Calculated properties

Within HSE06, Mg2BN2Br (C2/c) is found to have a computed minimum vertical band gap of 5.099 eV.
Within HISS, WSSe (Pnma) is found to have a computed minimum vertical band gap of 2.013 eV and a hole effective mass (harmonic mean over directions) of 0.655 mₑ. Experiment gives WSSe (alloy, P63/mmc) an optical gap of 1.77 eV (1 layer, micro-photoluminescence peak).